Simulation summary

Ti2SSeTe2 (space group P3m1) by r²SCAN+rVV10 → minimum optical phonon frequency ω_min at the Γ point (imaginary modes negative) 23.41 cm⁻¹
Cd2HgS2Te (space group Imm2), +1.5% biaxial strain in the (010) plane by PET-OMat-S (machine-learned potential) → minimum optical phonon frequency ω_min at the Γ point (imaginary modes negative) 26.67 cm⁻¹
PtGe2 (space group Fm-3m), on the lattice of PtSn2 by HSE12s+SOC → minimum optical phonon frequency ω_min at the Γ point (imaginary modes negative) 86.17 cm⁻¹
fluorite-type PtGa2 (space group Fm-3m), +1% uniaxial strain along [001] by DFT-r2SCAN → minimum optical phonon frequency ω_min at the Γ point (imaginary modes negative) 163.7 cm⁻¹, phonon resistivity ρ_ph perpendicular to c at T = 300 K 11.26 μΩ cm, e-ph resistivity at 300 K (I ∥ c) 10.73 μΩ cm, e-ph coupling constant 0.703, electron MFP at 300 K 7.879 nm; vs observed: unstrained PtGa2 (Fm-3m): resistivity 19.05 μΩ cm (single crystal, 293 K, four-probe)
AsAt3 (space group R-3), at 3 GPa by DFT (LDA) → minimum optical phonon frequency ω_min at the Γ point (imaginary modes negative) 39.17 cm⁻¹
Ti4AuAsO2 (space group P-6m2) by DFT-PBEsol → minimum optical phonon frequency ω_min at the Γ point (imaginary modes negative) 83.82 cm⁻¹, phonon resistivity ρ_ph perpendicular to c at T = 300 K 70.99 μΩ cm, e-ph resistivity at 300 K (I ∥ c) 122.8 μΩ cm, e-ph coupling constant 0.463, electron MFP at 300 K 3.477 nm
YPdCdGe2 (space group I-4m2) by DFT-PBEsol → minimum optical phonon frequency ω_min at the Γ point (imaginary modes negative) 72.50 cm⁻¹
Au2Ga2Sn (space group P-3m1) by DFT-PBEsol → minimum optical phonon frequency ω_min at the Γ point (imaginary modes negative) 41.86 cm⁻¹, phonon resistivity ρ_ph perpendicular to c at T = 300 K 17.87 μΩ cm, e-ph resistivity at 300 K (I ∥ c) 21.89 μΩ cm, e-ph coupling constant 1.111, electron MFP at 300 K 4.798 nm
Cd4Hg2S3TeSe2 (space group Cm) by DFT-PBEsol → minimum optical phonon frequency ω_min at the Γ point (imaginary modes negative) 24.00 cm⁻¹
FrCoF6 (space group R-3), on the lattice of FrRhF6 by DFT-r2SCAN → minimum optical phonon frequency ω_min at the Γ point (imaginary modes negative) -126.1 cm⁻¹
Mg2Zn5S5Te2 (space group R3m) by PET-OMat-S (machine-learned potential) → minimum optical phonon frequency ω_min at the Γ point (imaginary modes negative) 29.16 cm⁻¹
LiScPtSn (space group F-43m) by DFT-PBEsol → minimum optical phonon frequency ω_min at the Γ point (imaginary modes negative) 139.7 cm⁻¹, directionally averaged lattice thermal conductivity κ_L at 300 K 7.171 W m⁻¹ K⁻¹, average lattice thermal conductivity of the isotopically pure crystal at 300 K 7.297 W m⁻¹ K⁻¹, average electronic part of the relative permittivity 17.62, zero-frequency electronic refractive index (directional average) 4.198, double refraction (n_e − n_o) 0.000